Relaxed structures from a DFT study of interstitial Pd in InSb (F-43m)

They can include metastable forms and reference structures, such as a clean host or a free molecule. Learned potentials proposed many of the starting structures, and made any amorphous part.

A periodic cell (In27PdSb27, charge +2), relaxed in r2SCAN+rVV10 with forces of up to 0.18 eV/Å left:
55
Lattice="9.7811 0 -9.7811 0 9.7811 -9.7811 9.7811 9.7811 0" pbc="T T T"
In 16.319 16.307 -19.547
Sb 11.449 11.472 -17.853
Sb 14.69 14.646 -17.923
Sb 17.905 17.961 -17.908
In 13.092 16.334 -16.301
In 19.542 16.312 -16.311
In 9.838 13.163 -16.227
Sb 11.399 8.11 -14.665
Sb 14.706 11.305 -14.704
Sb 17.924 14.645 -14.686
Sb 14.726 17.971 -14.723
Sb 8.203 11.464 -14.623
Sb 11.554 14.711 -14.53
In 16.302 16.334 -13.088
In 9.753 9.729 -13.042
In 13.044 12.84 -13.039
In 9.804 16.34 -12.976
Pd 12.945 16.727 -13.002
Sb 14.514 14.729 -11.555
Sb 11.408 4.863 -11.404
Sb 8.131 8.109 -11.39
Sb 14.671 8.109 -11.401
Sb 11.378 11.311 -11.373
Sb 4.889 11.367 -11.404
Sb 17.839 11.487 -11.439
Sb 8.162 14.649 -11.393
Sb 11.273 18.015 -11.271
In 6.431 3.412 -9.831
In 9.78 6.5 -9.771
In 13.055 9.73 -9.751
In 6.517 9.764 -9.764
In 3.282 13.049 -9.786
In 9.782 13.015 -9.778
In 12.961 16.343 -9.786
In 9.658 0.247 -9.664
Sb 4.885 8.103 -8.164
Sb 14.626 11.472 -8.201
Sb 8.145 4.874 -8.138
Sb 11.398 8.115 -8.13
Sb 8.147 11.386 -8.149
Sb 11.385 14.646 -8.15
In 6.557 0.2 -6.557
In 3.235 3.276 -6.496
In 6.519 6.514 -6.511
In 3.244 9.721 -6.534
In 9.768 9.768 -6.517
In 6.518 13.016 -6.515
Sb 4.885 4.874 -4.881
Sb 8.17 8.107 -4.884
Sb 11.4 11.369 -4.885
In 0.003 3.27 -3.27
In 3.225 0.003 -3.229
In 6.506 3.275 -3.233
In 3.253 6.504 -3.25
In 6.541 9.724 -3.239

A periodic cell (In27PdSb27, charge +2, atomic moments summing to 1.2 μB), relaxed in r2SCAN+rVV10 with forces of up to 0.16 eV/Å left:
55
Lattice="9.7811 0 -9.7811 0 9.7811 -9.7811 9.7811 9.7811 0" pbc="T T T"
Sb 11.463 11.465 -17.861
Sb 14.704 14.635 -17.944
Sb 17.907 17.94 -17.912
In 9.839 13.145 -16.239
Sb 11.411 8.103 -14.674
Sb 14.714 11.304 -14.714
Sb 17.939 14.633 -14.711
Sb 14.718 17.938 -14.722
Sb 8.209 11.454 -14.629
Sb 11.578 14.722 -14.536
In 6.563 6.522 -13.084
In 9.772 9.72 -13.052
In 13.052 12.828 -13.054
In 6.516 13.045 -13.027
In 9.799 16.329 -12.998
Pd 12.969 16.704 -12.985
In 13.025 19.546 -13.025
Sb 14.535 14.717 -11.576
Sb 17.858 11.471 -11.452
Sb 11.416 4.866 -11.418
Sb 8.145 8.115 -11.403
Sb 14.676 8.105 -11.411
Sb 11.388 11.316 -11.387
Sb 4.898 11.372 -11.416
Sb 8.179 14.647 -11.402
Sb 11.288 18.019 -11.293
In 6.46 3.373 -9.814
In 9.789 6.491 -9.789
In 13.057 9.722 -9.77
In 6.523 9.757 -9.784
In 3.277 13.034 -9.804
In 9.786 13 -9.785
In 6.544 16.29 -9.785
In 12.995 16.328 -9.791
In 9.657 0.215 -9.646
Sb 4.899 8.108 -8.175
Sb 8.156 11.374 -8.161
Sb 14.632 11.448 -8.201
Sb 11.399 14.646 -8.176
Sb 8.157 4.88 -8.147
Sb 11.399 8.119 -8.149
In 6.577 0.157 -6.561
In 13.086 6.529 -6.567
In 3.25 3.263 -6.511
In 6.522 6.503 -6.517
In 3.254 9.707 -6.536
In 9.781 9.76 -6.523
In 6.527 12.998 -6.532
In 9.782 16.293 -6.54
Sb 4.896 4.869 -4.894
Sb 8.174 8.112 -4.897
Sb 11.41 11.374 -4.899
In 0.017 3.255 -3.273
In 3.268 6.489 -3.263
In 6.541 9.714 -3.248

A periodic cell (In27PdSb27, charge +4), relaxed in r2SCAN+rVV10 with forces of up to 0.18 eV/Å left:
55
Lattice="9.7811 0 -9.7811 0 9.7811 -9.7811 9.7811 9.7811 0" pbc="T T T"
Sb 11.457 11.429 -17.903
Sb 14.656 14.67 -17.941
Sb 17.897 17.898 -17.932
In 9.759 6.53 -16.289
In 13.019 9.757 -16.278
In 16.254 13.041 -16.318
Sb 11.387 8.123 -14.672
Sb 14.658 11.38 -14.684
Sb 17.89 14.639 -14.691
Sb 11.404 14.675 -14.664
Sb 14.64 17.901 -14.733
Sb 8.168 11.426 -14.635
In 12.991 12.986 -13.077
In 6.581 6.535 -12.994
In 13.016 6.523 -13.048
In 9.773 9.758 -13.05
In 16.255 9.763 -13.04
Pd 13.553 16.872 -12.484
Sb 17.9 11.397 -11.454
Sb 11.397 4.878 -11.425
Sb 14.631 8.134 -11.417
Sb 8.15 8.16 -11.379
Sb 4.904 11.425 -11.389
Sb 11.371 11.379 -11.413
Sb 14.611 14.584 -11.442
Sb 8.113 14.666 -11.409
Sb 11.308 17.909 -11.419
In 13.032 3.293 -9.802
In 9.778 6.51 -9.805
In 16.264 6.535 -9.803
In 6.514 9.798 -9.774
In 13.002 9.766 -9.803
In 9.754 13.048 -9.819
In 9.729 0.112 -9.671
In 6.578 3.256 -9.698
In 3.264 6.556 -9.676
Sb 11.366 8.145 -8.168
Sb 8.136 11.424 -8.153
Sb 14.609 11.392 -8.168
Sb 11.367 14.643 -8.164
Sb 8.163 4.913 -8.12
Sb 4.91 8.166 -8.125
In 12.997 6.526 -6.574
In 6.577 0.102 -6.536
In 3.262 3.279 -6.503
In 9.784 3.274 -6.521
In 6.495 6.522 -6.5
In 9.737 9.778 -6.545
Sb 4.866 4.888 -4.883
Sb 8.117 8.155 -4.897
Sb 11.379 11.374 -4.922
In 0.005 3.266 -3.259
In 6.498 3.283 -3.275
In 9.714 6.511 -3.291
In 3.258 0.083 -3.21

A periodic cell (In27PdSb27), relaxed in r2SCAN+rVV10 with forces of up to 0.12 eV/Å left:
55
Lattice="9.7811 0 -9.7811 0 9.7811 -9.7811 9.7811 9.7811 0" pbc="T T T"
Sb 17.952 17.907 -17.954
Sb 11.428 11.393 -17.947
Sb 14.677 14.667 -17.949
In 16.289 13.053 -16.285
In 16.339 19.55 -16.341
Sb 11.413 8.15 -14.67
Sb 8.149 11.402 -14.675
Sb 14.675 11.396 -14.668
Sb 11.357 14.666 -14.676
Sb 17.946 14.669 -14.673
Sb 14.667 17.983 -14.679
Pd 13.812 15.529 -13.803
In 6.562 6.525 -13.04
In 9.786 9.784 -13.042
In 6.524 13.038 -13.044
In 13.051 13.001 -13.031
Sb 11.409 4.891 -11.408
Sb 14.67 8.15 -11.412
Sb 8.149 8.164 -11.405
Sb 4.893 11.414 -11.414
Sb 11.402 11.42 -11.401
Sb 17.946 11.395 -11.428
Sb 8.15 14.67 -11.415
Sb 11.423 17.92 -11.422
Sb 14.679 14.684 -11.347
In 6.556 3.226 -9.78
In 3.257 6.534 -9.759
In 9.78 6.525 -9.779
In 6.519 9.79 -9.773
In 13.043 9.78 -9.783
In 9.774 13.051 -9.77
In 9.797 19.548 -9.797
Sb 8.153 4.891 -8.154
Sb 14.673 11.406 -8.152
Sb 4.898 8.156 -8.143
Sb 11.406 8.159 -8.149
Sb 8.145 11.421 -8.139
Sb 11.415 14.671 -8.145
In 9.776 3.22 -6.558
In 13.038 6.511 -6.564
In 3.267 3.258 -6.519
In 0.012 6.511 -6.516
In 6.523 6.517 -6.518
In 3.268 9.773 -6.513
In 9.78 9.786 -6.514
Sb 4.892 4.89 -4.889
Sb 8.15 8.151 -4.893
Sb 11.414 11.416 -4.892
In 3.258 0.01 -3.256
In 0.01 3.26 -3.265
In 3.26 6.516 -3.257
In 9.774 6.525 -3.258
In 6.52 9.769 -3.264
In 3.266 3.26 -0.007
In 6.518 6.511 -0.013

A periodic cell (In27PdSb27, charge +1, atomic moments summing to 0.6 μB), relaxed in r2SCAN+rVV10 with forces of up to 0.11 eV/Å left:
55
Lattice="9.7811 0 -9.7811 0 9.7811 -9.7811 9.7811 9.7811 0" pbc="T T T"
Sb 14.671 14.652 -17.951
Sb 17.954 17.89 -17.955
Sb 11.427 11.383 -17.948
In 6.575 9.78 -16.355
In 16.29 13.06 -16.284
Sb 11.411 8.147 -14.667
Sb 8.152 11.401 -14.673
Sb 14.676 11.391 -14.672
Sb 11.357 14.661 -14.659
Sb 17.95 14.656 -14.669
Sb 14.668 17.98 -14.675
Pd 13.799 15.535 -13.791
In 6.567 6.534 -13.057
In 13.041 6.522 -13.04
In 9.783 9.784 -13.043
In 13.05 12.996 -13.032
Sb 11.409 4.889 -11.41
Sb 14.667 8.145 -11.41
Sb 8.142 8.155 -11.399
Sb 4.893 11.411 -11.414
Sb 11.396 11.409 -11.394
Sb 17.948 11.384 -11.43
Sb 8.148 14.665 -11.418
Sb 11.423 17.916 -11.422
Sb 14.665 14.674 -11.347
In 6.57 3.231 -9.783
In 3.258 6.548 -9.754
In 9.784 6.528 -9.783
In 6.518 9.799 -9.772
In 13.045 9.782 -9.78
In 9.774 13.063 -9.77
In 9.797 19.549 -9.797
Sb 8.154 4.891 -8.153
Sb 14.675 11.4 -8.155
Sb 4.901 8.154 -8.138
Sb 11.401 8.152 -8.143
Sb 8.145 11.421 -8.142
Sb 11.419 14.665 -8.144
In 9.784 3.231 -6.565
In 13.055 6.524 -6.566
In 3.271 3.26 -6.521
In 0.014 6.515 -6.511
In 6.524 6.518 -6.516
In 3.266 9.777 -6.513
In 9.776 9.795 -6.515
Sb 4.889 4.887 -4.89
Sb 8.145 8.151 -4.896
Sb 11.415 11.412 -4.895
In 3.254 0.021 -3.254
In 0.016 3.26 -3.261
In 6.521 3.263 -3.267
In 9.766 6.541 -3.257
In 6.517 9.772 -3.263
In 3.26 3.26 -0.013
In 6.513 6.513 -0.013

A periodic cell (In27PdSb27, charge +3, atomic moments summing to 0.6 μB), relaxed in r2SCAN+rVV10 with forces of up to 0.12 eV/Å left:
55
Lattice="9.7811 0 -9.7811 0 9.7811 -9.7811 9.7811 9.7811 0" pbc="T T T"
Sb 11.446 11.424 -17.897
Sb 14.671 14.669 -17.943
Sb 17.903 17.925 -17.935
In 13.023 9.754 -16.282
In 16.263 13.039 -16.307
In 9.78 13.051 -16.289
In 19.53 16.318 -16.299
Sb 11.394 8.115 -14.671
Sb 14.661 11.378 -14.682
Sb 11.406 14.676 -14.662
Sb 17.891 14.651 -14.675
Sb 14.624 17.898 -14.741
Sb 8.165 11.417 -14.631
In 12.983 12.976 -13.081
In 9.771 3.269 -13.034
In 6.559 6.575 -13.02
In 9.778 9.749 -13.048
In 16.269 9.766 -13.033
Pd 13.66 16.962 -12.382
Sb 14.595 14.605 -11.463
Sb 11.404 4.872 -11.417
Sb 14.639 8.131 -11.424
Sb 8.162 8.153 -11.373
Sb 4.904 11.419 -11.379
Sb 11.372 11.38 -11.409
Sb 17.895 11.411 -11.434
Sb 8.111 14.662 -11.409
Sb 11.301 17.903 -11.447
In 13.037 3.281 -9.781
In 9.787 6.503 -9.791
In 16.277 6.539 -9.797
In 6.512 9.78 -9.769
In 13.021 9.767 -9.805
In 9.746 13.039 -9.809
In 9.752 0.105 -9.711
In 6.538 3.292 -9.733
In 3.229 6.577 -9.716
Sb 11.379 8.151 -8.169
Sb 14.618 11.408 -8.172
Sb 11.366 14.651 -8.171
Sb 8.16 4.901 -8.127
Sb 4.897 8.149 -8.127
Sb 8.136 11.415 -8.145
In 12.994 6.503 -6.58
In 6.547 0.101 -6.528
In 6.492 6.503 -6.507
In 9.749 9.77 -6.532
In 13.016 13.053 -6.522
Sb 4.862 4.867 -4.893
Sb 8.106 8.15 -4.907
Sb 11.379 11.378 -4.905
In 6.497 3.272 -3.266
In 3.244 6.505 -3.267
In 9.699 6.497 -3.303
In 3.266 0.08 -3.221

A periodic cell (In27PdSb27, charge +2), relaxed in r2SCAN+rVV10 with forces of up to 0.11 eV/Å left:
55
Lattice="9.7811 0 -9.7811 0 9.7811 -9.7811 9.7811 9.7811 0" pbc="T T T"
Sb 11.434 11.372 -17.937
Sb 14.696 14.61 -17.92
Sb 17.931 17.886 -17.941
In 9.827 12.977 -16.264
In 13.068 16.236 -16.294
In 16.308 19.501 -16.287
Sb 11.379 8.103 -14.726
Sb 14.677 11.344 -14.671
Sb 8.14 11.36 -14.682
Sb 11.43 14.624 -14.657
Sb 17.933 14.595 -14.682
Sb 14.667 17.877 -14.665
In 9.774 9.737 -13.06
In 13.052 12.987 -13.052
In 16.297 16.234 -13.074
In 13.02 6.588 -13.046
In 3.288 9.75 -13.025
In 6.555 12.979 -12.995
In 9.798 16.254 -13.03
Sb 8.119 8.099 -11.451
Sb 11.429 4.847 -11.425
Sb 14.705 8.107 -11.394
Sb 17.947 11.341 -11.41
Sb 4.899 11.363 -11.387
Sb 11.398 11.36 -11.439
Sb 8.173 14.622 -11.398
Sb 14.651 14.634 -11.437
Sb 11.413 17.898 -11.415
In 16.331 13.062 -9.852
In 9.804 6.571 -9.828
In 0.017 9.744 -9.758
In 6.538 9.744 -9.781
In 13.014 9.747 -9.818
In 3.274 13.022 -9.776
In 9.776 12.971 -9.783
In 6.534 16.242 -9.77
In 13.037 16.264 -9.789
Sb 8.241 4.804 -8.152
Sb 4.878 8.111 -8.177
Sb 11.38 14.633 -8.188
Sb 11.443 8.093 -8.13
Sb 8.166 11.338 -8.141
Sb 14.683 11.328 -8.139
Pd 5.843 3.899 -7.223
In 6.5 6.523 -6.561
In 9.786 9.714 -6.518
In 3.266 9.751 -6.529
In 6.527 12.967 -6.52
In 12.972 13.069 -6.506
In 9.749 16.237 -6.544
Sb 8.151 8.058 -4.894
Sb 11.423 11.335 -4.891
Sb 4.901 4.806 -4.817
In 6.532 9.734 -3.271
In 9.797 13.013 -3.263

A periodic cell (In27PdSb27, charge +2), relaxed in r2SCAN+rVV10 with forces of up to 0.11 eV/Å left:
55
Lattice="9.7811 0 -9.7811 0 9.7811 -9.7811 9.7811 9.7811 0" pbc="T T T"
In 19.536 19.546 -19.549
Sb 14.62 14.664 -17.969
Sb 11.388 11.376 -17.923
Sb 17.908 17.91 -17.925
In 13.036 9.791 -16.285
In 16.263 13.133 -16.301
In 19.535 16.292 -16.309
Sb 11.415 8.094 -14.671
Sb 8.111 11.395 -14.695
Sb 14.649 11.425 -14.666
Sb 11.342 14.68 -14.708
Sb 14.631 17.928 -14.683
Sb 17.929 14.671 -14.645
In 9.807 9.823 -13.115
In 13.025 13.16 -13.075
In 16.271 16.338 -13.057
In 13.046 6.508 -13.005
In 16.269 9.816 -13.019
In 6.521 13.013 -13.013
In 19.546 13.03 -13.024
In 13.014 19.542 -13.022
Sb 11.387 4.878 -11.406
Sb 8.167 8.128 -11.38
Sb 14.66 8.151 -11.403
Sb 4.845 11.401 -11.413
Sb 11.462 11.38 -11.42
Sb 17.922 11.402 -11.392
Sb 8.121 14.676 -11.413
Sb 14.673 14.684 -11.389
Sb 11.389 17.908 -11.389
Pd 9.006 10.571 -10.541
In 12.986 3.238 -9.783
In 9.769 6.498 -9.751
In 16.278 6.532 -9.777
In 16.289 13.034 -9.776
In 9.745 13.101 -9.782
In 13.011 16.29 -9.766
In 6.424 9.813 -9.738
In 13.039 9.766 -9.748
Sb 8.118 4.875 -8.138
Sb 4.874 8.096 -8.115
Sb 11.381 8.14 -8.148
Sb 8.133 11.344 -8.069
Sb 14.658 11.405 -8.144
Sb 11.403 14.621 -8.124
In 3.262 3.24 -6.487
In 9.745 3.234 -6.542
In 6.526 6.507 -6.472
In 13.017 6.524 -6.531
In 9.795 9.75 -6.458
In 16.273 9.77 -6.531
Sb 4.885 4.861 -4.859
Sb 11.404 11.398 -4.859
Sb 8.114 8.153 -4.848
In 9.759 6.537 -3.249

A periodic cell (In27PdSb27, charge +2, atomic moments summing to 1.1 μB), relaxed in r2SCAN+rVV10 with forces of up to 0.13 eV/Å left:
55
Lattice="9.7811 0 -9.7811 0 9.7811 -9.7811 9.7811 9.7811 0" pbc="T T T"
Sb 11.429 11.373 -17.942
Sb 14.693 14.613 -17.923
Sb 17.941 17.877 -17.943
In 9.833 12.983 -16.267
In 13.067 16.238 -16.299
In 16.33 19.479 -16.278
Sb 11.38 8.115 -14.729
Sb 14.68 11.349 -14.675
Sb 8.142 11.376 -14.687
Sb 11.435 14.63 -14.657
Sb 17.933 14.601 -14.683
Sb 14.672 17.872 -14.667
In 9.764 9.729 -13.064
In 13.05 12.972 -13.054
In 16.3 16.227 -13.066
In 12.996 6.565 -13.043
In 3.291 9.735 -13.027
In 6.559 12.986 -12.996
In 9.802 16.245 -13.023
Sb 11.424 4.845 -11.42
Sb 8.11 8.11 -11.447
Sb 14.702 8.105 -11.405
Sb 4.894 11.371 -11.401
Sb 11.383 11.366 -11.447
Sb 17.953 11.359 -11.399
Sb 8.171 14.629 -11.392
Sb 14.643 14.629 -11.443
Sb 11.415 17.896 -11.415
In 9.803 6.555 -9.845
In 6.524 9.745 -9.78
In 13.005 9.747 -9.835
In 3.275 13.015 -9.775
In 9.772 12.968 -9.777
In 16.301 13.038 -9.845
In 6.528 16.244 -9.767
In 13.043 16.255 -9.787
In 9.799 19.518 -9.76
Sb 4.872 8.117 -8.18
Sb 11.387 14.629 -8.191
Sb 8.234 4.831 -8.136
Sb 11.436 8.099 -8.132
Sb 8.157 11.343 -8.145
Sb 14.698 11.307 -8.123
Pd 5.844 3.906 -7.216
In 6.509 6.534 -6.549
In 3.269 9.747 -6.531
In 9.79 9.728 -6.521
In 6.528 12.971 -6.521
In 12.984 13.037 -6.532
In 9.761 16.231 -6.536
Sb 8.17 8.08 -4.877
Sb 11.433 11.35 -4.881
Sb 4.913 4.828 -4.823
In 6.533 9.741 -3.264
In 9.793 13.007 -3.264

A periodic cell (In27PdSb27, charge +1, atomic moments summing to 0.6 μB), relaxed in r2SCAN+rVV10 with forces of up to 0.13 eV/Å left:
55
Lattice="9.7811 0 -9.7811 0 9.7811 -9.7811 9.7811 9.7811 0" pbc="T T T"
In 9.776 9.805 -19.515
In 13.066 13.044 -19.504
In 16.315 16.311 -19.517
Sb 11.435 11.397 -17.896
Sb 14.678 14.687 -17.887
Sb 17.93 17.941 -17.896
In 9.772 6.547 -16.266
In 6.53 9.777 -16.259
In 13.073 9.791 -16.269
In 9.827 13.053 -16.298
In 16.31 13.06 -16.263
In 13.055 16.324 -16.255
Sb 11.457 8.126 -14.653
Sb 8.168 11.415 -14.57
Sb 14.675 11.431 -14.634
Sb 11.402 14.686 -14.635
Sb 17.928 14.692 -14.634
Sb 14.665 17.962 -14.614
In 9.763 3.286 -13.001
In 6.532 6.547 -12.998
In 9.877 9.77 -13.009
In 16.315 9.804 -13.025
In 6.541 13.065 -12.978
In 13.064 13.088 -13.007
In 9.785 16.333 -13.008
Sb 11.465 4.862 -11.406
Sb 14.708 8.14 -11.399
Sb 8.178 8.168 -11.389
Sb 4.902 11.421 -11.37
Sb 11.439 11.443 -11.374
Sb 17.933 11.411 -11.382
Sb 8.169 14.696 -11.368
Sb 14.681 14.696 -11.353
Sb 11.409 17.962 -11.38
In 6.544 3.275 -9.766
In 9.884 6.559 -9.822
In 6.546 9.801 -9.757
In 13.069 9.769 -9.798
In 3.261 6.566 -9.748
In 9.791 13.061 -9.744
Sb 8.186 4.958 -8.154
Sb 4.911 8.172 -8.128
Sb 11.438 8.168 -8.111
Sb 8.157 11.43 -8.119
Sb 14.602 11.427 -8.085
Sb 11.397 14.715 -8.131
Pd 7.184 2.601 -7.141
In 3.222 3.326 -6.482
In 6.553 6.561 -6.503
In 9.799 9.813 -6.498
Sb 4.948 4.878 -4.889
Sb 8.171 8.178 -4.866
Sb 11.397 11.448 -4.856
In 3.324 6.503 -3.257
In 3.248 0.055 -3.223

A periodic cell (In27PdSb27), relaxed in r2SCAN+rVV10 with forces of up to 0.16 eV/Å left:
55
Lattice="9.7811 0 -9.7811 0 9.7811 -9.7811 9.7811 9.7811 0" pbc="T T T"
Sb 11.435 11.415 -17.955
Sb 14.696 14.69 -17.971
Sb 17.961 17.952 -17.969
In 9.812 13.034 -16.32
Sb 11.423 8.156 -14.699
Sb 8.182 11.409 -14.699
Sb 14.689 11.415 -14.713
Sb 11.431 14.683 -14.704
Sb 17.953 14.681 -14.707
Sb 14.686 17.956 -14.711
In 9.795 9.771 -13.059
In 13.055 13.036 -13.083
In 16.304 16.302 -13.086
Sb 14.678 14.672 -11.454
Sb 11.411 4.956 -11.423
Sb 8.153 8.135 -11.445
Sb 14.688 8.152 -11.443
Sb 4.974 11.407 -11.441
Sb 11.43 11.407 -11.445
Sb 17.93 11.406 -11.448
Sb 8.175 14.678 -11.441
Sb 11.425 17.933 -11.445
In 9.715 6.496 -9.755
In 6.527 9.72 -9.766
In 13.043 9.76 -9.815
In 3.292 13.04 -9.78
In 9.792 13.027 -9.818
In 16.282 13.014 -9.829
In 13.042 16.291 -9.825
Sb 8.115 4.836 -8.153
Sb 4.878 8.114 -8.157
Sb 11.41 8.127 -8.191
Sb 8.148 11.408 -8.189
Sb 14.669 11.395 -8.189
Sb 11.41 14.673 -8.196
In 6.55 0.016 -6.557
In 13.063 6.53 -6.551
In 9.736 9.724 -6.569
In 13.03 13.029 -6.58
In 6.539 13.053 -6.556
In 9.802 16.311 -6.555
In 6.492 6.468 -6.517
In 3.267 9.78 -6.545
Sb 11.388 11.399 -4.989
Sb 4.857 4.847 -4.897
Sb 8.13 8.116 -4.915
In 6.561 3.266 -3.294
In 3.269 6.531 -3.285
In 9.802 6.522 -3.287
In 6.526 9.78 -3.294
In 13.046 9.768 -3.284
In 9.768 13.04 -3.284
Pd 2.593 2.588 -2.579
In 0.03 0.024 -0.042
In 6.553 6.536 -0.033

A periodic cell (In27PdSb27), relaxed in r2SCAN+rVV10:
55
Lattice="9.7811 0 -9.7811 0 9.7811 -9.7811 9.7811 9.7811 0" pbc="T T T"
Sb 11.385 11.409 -17.923
Sb 14.634 14.674 -17.914
Sb 17.927 17.935 -17.941
In 9.775 6.527 -16.299
In 13.044 9.802 -16.299
In 9.698 12.916 -16.252
Sb 11.409 8.162 -14.678
Sb 14.677 11.446 -14.691
Sb 11.244 14.726 -14.733
Sb 17.93 14.68 -14.672
Sb 14.623 17.89 -14.687
Sb 8.068 11.325 -14.619
In 13.041 13.174 -13.143
In 13.017 6.548 -13.011
In 6.532 6.55 -13.042
In 9.777 9.749 -13.014
In 6.483 13.022 -13.011
In 9.707 16.272 -12.944
Sb 14.795 8.186 -11.549
Sb 11.39 11.524 -11.523
Sb 11.397 4.915 -11.383
Sb 8.168 8.126 -11.365
Sb 4.851 11.387 -11.388
Sb 17.939 11.45 -11.427
Sb 14.674 14.707 -11.419
Sb 11.39 17.936 -11.419
Sb 8.077 14.641 -11.34
In 13.323 10.083 -10.082
In 13.016 3.266 -9.77
In 6.625 3.4 -9.783
In 3.249 6.542 -9.785
In 16.243 6.548 -9.752
In 6.527 9.782 -9.777
In 19.545 9.798 -9.797
In 9.774 13.034 -9.756
In 9.913 6.635 -9.704
Sb 11.714 8.422 -8.393
Sb 11.406 14.684 -8.155
Sb 4.88 8.16 -8.148
Sb 8.172 11.373 -8.133
Sb 14.772 11.525 -8.149
Sb 8.227 4.981 -8.017
Pd 10.198 6.73 -6.931
In 9.909 9.701 -6.651
In 12.964 6.572 -6.607
In 6.41 6.484 -6.478
In 16.25 9.734 -6.538
In 6.538 13.048 -6.542
In 13.004 13.023 -6.526
Sb 8.236 8.061 -4.999
Sb 11.38 11.379 -4.909
Sb 4.816 4.853 -4.842
In 6.665 9.816 -3.41
In 0.023 3.279 -3.267
In 13.029 9.774 -3.279

A periodic cell (In27PdSb27, charge +4), relaxed in r2SCAN+rVV10 with forces of up to 0.10 eV/Å left:
55
Lattice="9.7811 0 -9.7811 0 9.7811 -9.7811 9.7811 9.7811 0" pbc="T T T"
Sb 11.43 11.374 -17.95
Sb 14.694 14.608 -17.924
Sb 17.95 17.863 -17.948
In 9.853 12.981 -16.251
In 13.071 16.238 -16.304
In 16.353 19.463 -16.257
Sb 11.381 8.11 -14.737
Sb 14.682 11.35 -14.682
Sb 8.153 11.366 -14.682
Sb 11.442 14.633 -14.652
Sb 17.931 14.595 -14.684
Sb 14.669 17.858 -14.665
In 9.77 9.722 -13.054
In 13.047 12.964 -13.061
In 16.306 16.225 -13.064
In 12.987 6.578 -13.04
In 3.299 9.742 -13.03
In 6.578 12.983 -12.981
In 9.802 16.253 -13.027
Sb 14.621 14.63 -11.455
Sb 11.422 4.832 -11.419
Sb 8.094 8.107 -11.446
Sb 14.713 8.096 -11.401
Sb 4.891 11.369 -11.404
Sb 11.38 11.36 -11.447
Sb 17.949 11.351 -11.396
Sb 8.179 14.632 -11.391
Sb 11.409 17.902 -11.425
In 9.803 6.572 -9.857
In 16.289 13.062 -9.865
In 0.018 9.745 -9.755
In 6.523 9.759 -9.777
In 13.007 9.756 -9.837
In 3.281 13.022 -9.774
In 9.764 12.963 -9.778
In 6.528 16.242 -9.761
In 13.034 16.265 -9.793
Sb 4.853 8.127 -8.193
Sb 11.376 14.628 -8.209
Sb 8.23 4.805 -8.116
Sb 11.437 8.094 -8.122
Sb 8.148 11.346 -8.144
Sb 14.727 11.297 -8.093
Pd 5.86 3.887 -7.194
In 6.488 6.561 -6.571
In 9.782 9.741 -6.531
In 3.265 9.764 -6.524
In 6.526 12.981 -6.519
In 12.966 13.054 -6.545
In 9.763 16.227 -6.527
Sb 8.166 8.071 -4.88
Sb 11.435 11.344 -4.879
Sb 4.929 4.801 -4.824
In 6.524 9.748 -3.273
In 9.787 13.016 -3.266

A periodic cell (In27PdSb27), relaxed in r2SCAN+rVV10 with forces of up to 0.16 eV/Å left:
55
Lattice="9.7811 0 -9.7811 0 9.7811 -9.7811 9.7811 9.7811 0" pbc="T T T"
Sb 11.428 11.373 -17.935
Sb 14.688 14.62 -17.925
Sb 17.937 17.883 -17.939
In 9.806 12.994 -16.295
In 13.053 16.246 -16.3
In 16.293 19.499 -16.318
Sb 11.376 8.126 -14.717
Sb 14.682 11.347 -14.665
Sb 8.118 11.388 -14.71
Sb 11.429 14.623 -14.665
Sb 17.933 14.606 -14.677
Sb 14.674 17.882 -14.672
In 12.999 6.539 -13.055
In 9.749 9.751 -13.083
In 16.293 16.231 -13.062
In 6.537 12.997 -13.021
In 13.054 12.985 -13.048
In 9.805 16.244 -13.024
In 13.063 19.509 -13.026
Sb 8.116 8.127 -11.453
Sb 11.422 4.856 -11.42
Sb 14.683 8.103 -11.418
Sb 4.898 11.372 -11.402
Sb 11.385 11.37 -11.445
Sb 17.956 11.364 -11.396
Sb 8.168 14.624 -11.397
Sb 14.673 14.619 -11.422
Sb 11.431 17.881 -11.4
In 9.788 6.539 -9.845
In 6.516 9.737 -9.773
In 12.997 9.719 -9.832
In 3.27 13.009 -9.781
In 9.783 12.981 -9.773
In 16.313 13 -9.802
In 6.527 16.249 -9.78
In 13.06 16.238 -9.769
In 9.804 19.508 -9.768
Sb 8.235 4.867 -8.156
Sb 4.897 8.103 -8.151
Sb 14.655 11.31 -8.175
Sb 11.408 14.62 -8.157
Sb 11.415 8.098 -8.147
Sb 8.166 11.344 -8.143
Pd 5.835 3.92 -7.229
In 6.544 6.5 -6.515
In 3.273 9.739 -6.535
In 9.806 9.728 -6.502
In 6.527 12.967 -6.522
In 13.033 13.005 -6.518
In 9.765 16.231 -6.539
Sb 8.178 8.098 -4.874
Sb 11.44 11.365 -4.879
Sb 4.905 4.867 -4.823
In 9.796 12.995 -3.257
In 6.546 9.73 -3.248
